BaGeO (space group R-3m) was studied in vdW-DF2, where its N(E) within ~0.2 eV of EF equals 0.513 states/eV per atom. Within PBEsol, Mg2CaH6 (space group P4/mmm) is found to have a low-frequency dielectric constant of 13. SrRuCdH6 (space group R3m) was studied in PBEsol+DMFT, where its long-time d-shell moment in the paramagnet (maximum over sites) equals 0.039 μB and its max. instantaneous d moment equals 1.231 μB. Within PBEsol, AuBa2 (space group P-3m1) is found to have a N(E) within ~0.2 eV of EF of 0.776 states/eV per atom, an avg. Fermi velocity vF of 4.421 10⁵ m/s, an arithmetic mean of the Voigt and Reuss shear moduli of 6.19 GPa, a Hill Young's modulus EH of 16.07 GPa, an elastic tensor component C11 of 28.15 GPa and an elastic tensor component C12 of 9.69 GPa. Within WC, In2AuCu (space group P4/mmm) (external pressure of 10 GPa) is found to have a N(E) within ~0.2 eV of EF of 0.286 states/eV per atom. Rh2TaMg (space group Fm-3m) was studied in HSE06 (remark: without LO-TO splitting), where its top zone-centre optical mode equals 318 cm⁻¹. Within PBEsol, IrB (space group P-6m2) is found to have a volume of 11 Å^3/atom. Fe5Hf (space group F-43m) was studied in PBEsol, where its volume equals 13 Å^3/atom. As measured, GaMg (I41/a) has a volume of 19.16 Å³/atom (diffraction). Within MACE-MPA-0 (machine-learned potential), GaMg (space group P-6m2) is found to have a volume of 20 Å^3/atom. ZnCdMg2Te4 (space group Cm) (under uniaxial strain of -0.75% in the [010] direction) was studied in PBEsol, where its low-frequency dielectric constant equals 10. Within PBEsol, Ti2Hf3Sc (space group Amm2) is found to have a bulk elastic modulus of 102 GPa. Sr2NCl (space group R-3m) was studied in PBEsol, where its enthalpy of formation equals -1.5 eV atom⁻¹. CoMnLaP2 (space group I-4m2) (keeping the SrMnCoP2 lattice) was studied in PBEsol, where its N(E) within ~0.2 eV of EF equals 0.774 states/eV per atom. CaPtSiGe2 (space group I4mm) (+1.2% biaxial strain in the (110) plane) was studied in PBEsol, where its lowest optical-branch frequency at the BZ center (negative for an imaginary mode) equals 99.56 cm⁻¹. Experimentally, Cs2AgInCl6 (Fm-3m) has a volume of 28.68 Å³/atom (213 K, diffraction). Within B1WC, Cs2AgInCl6 double perovskite (space group Fm-3m) is found to have a volume of 28 Å^3/atom. MgCaSrTeO6 (space group Cm) was studied in r2SCAN+D3(BJ)-ATM (remark: doubtful), where its mh* (harmonic average over directions) equals 1.820 m₀. Experimentally, Al2BaO4 (P63) has a band gap of 5.8 eV (approximate). Al2BaO4 (space group I4_1/a) was studied in HISS+SOC, where its calculated direct gap Eg,dir equals 5.160 eV. Within MACE-MPA-0 (machine-learned potential), Cd3MgSeTe3 (space group Amm2) is found to have a volume of 34 Å^3/atom. Mo2Ti2C3 (space group C2/m) ((001) plane strained biaxially by +0.75%) was studied in r2SCAN, where its unit-cell edge length a equals 10.14 Å, its cell length b equals 3.069 Å, its cell length c equals 5.257 Å, its density equals 6.709 g/cm3, its mean nearest-neighbor separation equals 2.096 Å and its minimum distance from Mo to its nearest neighbors equals 2.098 Å. Within HSE06, W4Zn3CdO16 (space group P2) ((100) plane strained biaxially by -1%) is found to have a calculated electronic band gap of 4.4 eV. Al2ZnTe4 (space group P-42m) was studied in rSCAN, where its calculated direct gap Eg,dir equals 1.971 eV. Within r2SCAN+SOC, Al3AuY3Ge2 (space group P-62m) is found to have a N(E) within ~0.2 eV of EF of 0.444 states/eV per atom. NbRb2SeCl5 (space group I4mm) (external pressure of 6 GPa) was studied in r2SCAN+D3(BJ), where its low-frequency dielectric constant equals 7. Within MACE-MPA-0 (machine-learned potential), RuCrTa2 (space group Fm-3m) is found to have a lowest optical-branch frequency at the BZ center (negative for an imaginary mode) of 173.4 cm⁻¹.